First-principles data

Crystal	Space group	Functional	Remark	Result	experimental value
In<sub>2</sub>O<sub>9</sub>RhVZn<sub>2</sub>	No. 12	HSE06	-	HSE06 maximum zone-center phonon frequency without the non-analytical term correction 879 1/cm	-
BaO2	Pnnm	HSE06	-	HSE06 maximum zone-center phonon frequency without the non-analytical term correction 963 1/cm	BaO2 (I4/mmm): highest zone-centre phonon = 843 cm⁻¹ (powder, Raman)
NaO<sub>4</sub>PtRh	No. 74	HSE06	-	HSE06 maximum zone-center phonon frequency without the non-analytical term correction 637 1/cm; HSE06 I<sub>IR</sub> of the most intense line 1186 km/mol per formula unit; volume-normalised total infrared band strength at the HSE06 level 40.67 km/mol per Å³; strongest IR line intensity normalized to the sum of all IR intensities, calculated with HSE06 34 %; HSE06 frequency of the most intense IR mode 554 1/cm	-
Si2OBr6	Pa-3	HSE06+D3	relaxed again to an a axis 10% shorter than its try's	HSE06 maximum zone-center phonon frequency without the non-analytical term correction 1146 1/cm	-